| Compound | Space group | measured | Theory | Clamped-ion permittivity ε∞ computed with the r2SCAN functional |
|---|---|---|---|---|
| tetragonal Ge1 In1 Li1 S4 | No. 82 | - | r2SCAN | 5.19 |
| monoclinic Cu3 S2 Tl1 | No. 12 | - | r2SCAN | 11.52 |
| monoclinic Al1 O4 Ta1 | No. 13 | - | r2SCAN | 4.25 |
| trigonal As2 Mg2 Sr1 | No. 164 | - | r2SCAN | 7.44 |
| rhombohedral Cl1 F2 Li1 | No. 166 | - | r2SCAN | 2.59 |
| Li3H2F | Cmcm | - | r2SCAN | 2.66 |
| monoclinic Al1 Na1 S1 Se1 | No. 15 | - | r2SCAN | 4.14 |
| orthorhombic O2 Te1 | No. 19 | O2 Te1 (alpha, tetragonal paratellurite, P41212): electronic permittivity = 5.38 (single crystal, along c, 300 K, FT-IR reflectance) | r2SCAN | 4.79 |
| rhombohedral Al1 Na1 S2 | No. 166 | - | r2SCAN | 4.76 |
| rhombohedral Br2 Cs1 I1 | No. 166 | - | r2SCAN | 3.53 |
| orthorhombic Br3 K1 | No. 61 | - | r2SCAN | 3.55 |
| SrCa2I6 | P-31m | - | r2SCAN | 3.50 |
| tetragonal Li4 O5 U1 | No. 87 | - | r2SCAN | 3.97 |
| hexagonal F1 I2 Na1 | No. 187 | - | r2SCAN | 3.66 |
| PSCl | Ama2 | - | r2SCAN | 3.89 |
| monoclinic Mg1 Na2 S4 Sn1 | No. 10 | - | r2SCAN | 5.17 |
| beta-Mg2Si | - | electronic permittivity = 13.3 (300 K, quoted from Madelung's handbook) | r2SCAN | 12.77 |
| ilmenite CdSnO3 | No. 148 | - | r2SCAN | 4.30 |
| Li8SnO6 | R-3 | - | r2SCAN | 3.05 |
| hexagonal ordered Ge0.5Si0.5 | No. 186 | - | r2SCAN | 12.91 |
| orthorhombic Cs2 S3 Sn1 | No. 63 | - | r2SCAN | 4.04 |
| sulvanite Cu3NbSe4 | P-43m | - | r2SCAN | 7.19 |
| Tl2MgS2 | P-3m1 | - | r2SCAN | 7.20 |
| cubic Ca1 F6 Hf1 | No. 225 | - | r2SCAN | 1.88 |